Simulation summary

Formula & Space group & System & Theory & Remark & Result & measured \\
\hline
Ga$_{2}$InN$_{3}$ & R3, rhombohedral & Al replacing In ($\mathrm{Al_{In}}$) (site 2 of 2), on 1 of 4 sublattice sites & HSE06@PBE & - & theoretical largest energy gap near the Fermi level 2.121 eV; theoretical energy separation between the highest filled and lowest empty states 2.121 eV & - \\
Ga$_{8}$Te$_{2}$Se$_{5}$S & P3m1, trigonal & - & optB88-vdW & - & theoretical largest energy gap near the Fermi level 0.323 eV; theoretical energy separation between the highest filled and lowest empty states 0.323 eV & - \\
HgCd$_{3}$S$_{2}$Se$_{2}$ & Pmm2, orthorhombic & - & PBE & - & theoretical largest energy gap near the Fermi level 0.264 eV; theoretical energy separation between the highest filled and lowest empty states 0.264 eV & - \\
Al$_{5}$In$_{3}$N$_{8}$ & Pm, monoclinic & neutral N-site vacancy ($\mathrm{V_{N}}$) (site 6 of 8), 32-atom simulation cell & revPBE & doubtful & theoretical largest energy gap near the Fermi level 1.873 eV & - \\
ZnSiN2 & P3m1 & - & HSE06 & - & theoretical largest energy gap near the Fermi level 1.901 eV; theoretical energy separation between the highest filled and lowest empty states 1.901 eV & - \\
InSc$_{2}$YN$_{4}$ & Pmmm, orthorhombic & - & mBJ & - & theoretical largest energy gap near the Fermi level 1.486 eV; theoretical energy separation between the highest filled and lowest empty states 1.486 eV & - \\
Al$_{2}$B$_{12}$CN$_{13}$ & P1, triclinic & dopants close together & HSE06 & doubtful & theoretical largest energy gap near the Fermi level 2.438 eV & - \\
SnSi$_{3}$O$_{8}$ & Cmmm, orthorhombic & - & HSE06 & - & theoretical largest energy gap near the Fermi level 5.477 eV; theoretical energy separation between the highest filled and lowest empty states 5.477 eV & - \\
GaIn$_{3}$Se$_{4}$ & P3m1, trigonal & neutral In-site vacancy ($\mathrm{V_{In}}$) (site 2 of 3), 32-atom simulation cell & r2SCAN+D3(BJ) & doubtful: the moment doesn't fit the electron count, so bands are partly filled on this k-mesh & theoretical largest energy gap near the Fermi level 0.758 eV; theoretical energy separation between the highest filled and lowest empty states 0.000 eV & - \\
HfTi3O8 & P2 & neutral Ti vacancy (site 2 of 3), 24-atom cell & HSE06 & - & theoretical largest energy gap near the Fermi level 1.847 eV; theoretical energy separation between the highest filled and lowest empty states 0.454 eV & - \\
SnSSe & - & F replacing S ($\mathrm{F_{S}}$) in a sheet, doped with 25% fluorine & PBE & - & theoretical largest energy gap near the Fermi level 0.474 eV; theoretical energy separation between the highest filled and lowest empty states 0.000 eV & - \\
GaInN$_{2}$ & P3m1, trigonal & - & HSE06@PBE & - & theoretical largest energy gap near the Fermi level 1.144 eV; theoretical energy separation between the highest filled and lowest empty states 1.144 eV & In0.5Ga0.5N (alloy, wurtzite, P63mc): band gap = 1.75 eV (film, 295 K, optical absorption) \\
monoclinic HfO$_{2}$ & P2$_{1}$/c, monoclinic & - & mBJ & - & theoretical largest energy gap near the Fermi level 5.684 eV; theoretical energy separation between the highest filled and lowest empty states 5.684 eV & band gap = 6.0 eV (monoclinic, approximate) \\
In₂GaAlN₄ & Pm & Mg dopant on an Al site (Mg(Al)), 1 in 4 & AM05 & - & theoretical largest energy gap near the Fermi level 0.779 eV; theoretical energy separation between the highest filled and lowest empty states 0.000 eV & - \\
Al$_{2}$PAs & R3m, rhombohedral & neutral As-on-P antisite ($\mathrm{As_{P}}$), 28-atom simulation cell & PBE & - & theoretical largest energy gap near the Fermi level 1.416 eV; theoretical energy separation between the highest filled and lowest empty states 1.416 eV & - \\
GeS & R3m & - & RPBE & - & theoretical largest energy gap near the Fermi level 0.236 eV; theoretical energy separation between the highest filled and lowest empty states 0.236 eV & GeS (Pnma): band gap = 1.65 eV \\
SbI3 & P-31m & neutral I vacancy, 24-atom cell & HSE06 & - & theoretical largest energy gap near the Fermi level 0.679 eV; theoretical energy separation between the highest filled and lowest empty states 0.620 eV; net spin magnetisation per cell 1 μB; maximum local spin moment 0.144 μB & undoped SbI3 (R-3): band gap = 2.3 eV \\
zinc-blende SiGe & - & - & HSE06 & - & theoretical largest energy gap near the Fermi level 1.123 eV; theoretical energy separation between the highest filled and lowest empty states 1.123 eV & Si0.5Ge0.5 (alloy, amorphous): optical gap = 1.45 eV (film, hydrogenated a-Si,Ge:H, about 50 at.% Ge, glow discharge, Tauc plot) \\
KLaTi2O6 & P4/mmm & Ca substituting for K, 1 in 4 & LDA & - & theoretical largest energy gap near the Fermi level 2.046 eV; theoretical energy separation between the highest filled and lowest empty states 0.000 eV & - \\
Al$_{9}$Ga$_{3}$O$_{16}$N$_{2}$ & P1, triclinic & dopants close together & r2SCANh+D4 & - & theoretical largest energy gap near the Fermi level 2.462 eV; theoretical energy separation between the highest filled and lowest empty states 1.812 eV; net spin magnetisation per cell 2 μB; maximum local spin moment 0.678 μB & - \\
MgZnO2 & R-3m & neutral O vacancy, 64-atom cell & PBEsol & - & theoretical largest energy gap near the Fermi level 1.834 eV; theoretical energy separation between the highest filled and lowest empty states 1.834 eV & MgZnO2 (alloy, P63mc): band gap = 4.5 eV (film) \\
GaAl$_{2}$In$_{3}$N$_{6}$ & Cm, monoclinic & - & HSE06 & - & theoretical largest energy gap near the Fermi level 1.757 eV; theoretical energy separation between the highest filled and lowest empty states 1.757 eV & - \\
TiSiC2 & R3m & - & LDA & - & theoretical largest energy gap near the Fermi level 1.201 eV; theoretical energy separation between the highest filled and lowest empty states 1.201 eV & - \\
MoZrLi$_{2}$O$_{6}$ & R3, rhombohedral & - & optB88-vdW & - & theoretical largest energy gap near the Fermi level 3.143 eV; theoretical energy separation between the highest filled and lowest empty states 3.143 eV & - \\
NaHF$_{2}$ & I4/mcm, tetragonal & neutral H self-interstitial ($\mathrm{H_{i}}$), 32-atom simulation cell & PBE & - & theoretical largest energy gap near the Fermi level 6.460 eV; theoretical energy separation between the highest filled and lowest empty states 0.000 eV & - \\
defect chalcopyrite In$_{2}$ZnTe$_{4}$ & - & neutral In-site vacancy ($\mathrm{V_{In}}$) (site 2 of 2), 35-atom simulation cell & PBE & - & theoretical largest energy gap near the Fermi level 0.228 eV; theoretical energy separation between the highest filled and lowest empty states 0.228 eV & undoped In2ZnTe4 (I-4): band gap = 1.4 eV (roughly, a direct gap, at an unstated temperature, by optical absorption) \\
InBi$_{2}$SbS$_{2}$Te$_{4}$ & - & neutral Bi-on-Te antisite ($\mathrm{Bi_{Te}}$) (site 4 of 4) in a sheet, 20-atom simulation cell & r2SCAN & - & theoretical largest energy gap near the Fermi level 0.527 eV; theoretical energy separation between the highest filled and lowest empty states 0.133 eV & - \\
GeSiN$_{2}$O & Cm, monoclinic & - & PBE & - & theoretical largest energy gap near the Fermi level 3.528 eV; theoretical energy separation between the highest filled and lowest empty states 3.528 eV & - \\
Mo$_{3}$WSe$_{8}$ & P$\bar{6}$m2, hexagonal & neutral W-on-Mo antisite ($\mathrm{W_{Mo}}$) (site 1 of 2), 48-atom simulation cell & r2SCAN+D3(BJ) & - & theoretical largest energy gap near the Fermi level 0.988 eV; theoretical energy separation between the highest filled and lowest empty states 0.988 eV & - \\
AlGa$_{2}$Sb$_{3}$ & P3m1, trigonal & - & PBE0 & - & theoretical largest energy gap near the Fermi level 1.536 eV; theoretical energy separation between the highest filled and lowest empty states 1.536 eV & - \\
Si$_{5}$C$_{2}$Ge$_{3}$ & C2, monoclinic & - & GFN1-xTB (tight binding) & - & theoretical largest energy gap near the Fermi level 0.689 eV; theoretical energy separation between the highest filled and lowest empty states 0.689 eV & - \\
In$_{2}$Si$_{2}$O$_{7}$ & C2/m, monoclinic & neutral Si-site vacancy ($\mathrm{V_{Si}}$), 33-atom simulation cell & HSE06@PBE & doubtful & theoretical largest energy gap near the Fermi level 1.978 eV & - \\